Simulation summary

[MACE-MPA-0 (machine-learned potential)] orthorhombic CuAlCl4 (space group Cmmm), at 6 GPa: volume = 19.0 Å³ per atom [experiment: CuAlCl4 (Pna21) at ambient pressure: volume = 25.06 Å³/atom (293 K, diffraction)]
[DFT (r2SCAN)] BaSrHf2O6 (space group Amm2): volume = 14.3 Å³ per atom
[PBE+D3(BJ)] orthorhombic AlB3P4 (space group Imm2): volume = 17.0 Å³ per atom
[PET-MAD-S 1.6 (machine-learned potential)] trigonal ZnCd5Te6 (space group P31m), -2% biaxial strain in the (0001) plane: volume = 33.1 Å³ per atom
[DFT-PBEsol] B1 AlAs: volume = 18.1 Å³ per atom [experiment: AlAs (F-43m): volume = 22.67 Å³/atom (diffraction)]
[PET-OMat-S+D3(BJ) (machine-learned potential)] orthorhombic Ca3GeS (space group Imma), -3% uniaxial strain along [010]: volume = 27.1 Å³ per atom
[DFT-PBEsol] Sn5Si3 (space group P1): volume = 25.6 Å³ per atom
[PBE+U] CoNiTi2O6 (space group R3): volume = 10.5 Å³ per atom
[DFT-PBEsol] monoclinic Hg3ZnSe2TeS (space group Pm): volume = 27.7 Å³ per atom
[rigid-ion Morse (force field)] Ruddlesden-Popper Sr2TiO4 (space group I4/mmm), +0.75% biaxial strain in the (100) plane: volume = 14.0 Å³ per atom [experiment: unstrained Sr2TiO4 (I4/mmm): volume = 13.58 Å³/atom (diffraction)]
[PET-MAD-S 1.6 (machine-learned potential)] hexagonal Rb6AuCuO2 (space group P-6m2), +1.2% biaxial strain in the (0001) plane: volume = 35.2 Å³ per atom
[DFT (LDA)] 1T-TaS2, -0.5% uniaxial strain along [1-100]: volume = 17.7 Å³ per atom [experiment: unstrained TaS2 (Fmm2): volume = 35.06 Å³/atom (diffraction)]
[DFT-PBE] tetragonal Mg2ZnN2 (space group I4/mmm): volume = 12.3 Å³ per atom
[PET-OMAD-S (machine-learned potential)] hexagonal ZnS (space group P6_3mc): volume = 19.2 Å³ per atom [experiment: volume = 19.78 Å³/atom (16-layer polytype, diffraction)]
[WC] L12 Ni3Fe (space group Pm-3m): volume = 10.6 Å³ per atom [experiment: volume = 11.14 Å³/atom (diffraction)]
[MACE-MPA-0 (machine-learned potential)] Pt10AuAlP2 (space group Pmmm), +0.75% biaxial strain in the (001) plane: volume = 15.6 Å³ per atom
[rev-vdW-DF2] trigonal Hf2SSe2Te (space group P3m1), at 1.5 GPa: volume = 24.4 Å³ per atom
[DFT-PBEsol] AlAgCu2 (space group P2/m): volume = 13.5 Å³ per atom
[PET-MAD-S 1.6+D3(BJ) (machine-learned potential)] anatase-type ZrO2 (space group I41/amd): volume = 14.3 Å³ per atom [experiment: ZrO2 (P21/c): volume = 11.72 Å³/atom (diffraction)]
[DFT-PBEsol] rhombohedral SnSi4C5 (space group R3m), -1.6% uniaxial strain along [1-100]: volume = 11.3 Å³ per atom
[MACE-MPA-0 (machine-learned potential)] trigonal LaYO3 (space group P3m1): volume = 15.3 Å³ per atom
[DFT (LDA)] tetragonal Sn2CO2 (space group I-4m2): volume = 13.8 Å³ per atom
[PET-OMat-S (machine-learned potential)] HfZr5N6 (space group P-6m2), +1.2% biaxial strain in the (11-20) plane: volume = 12.3 Å³ per atom
[DFT-PBE] rock-salt HfC (space group Fm-3m): volume = 12.5 Å³ per atom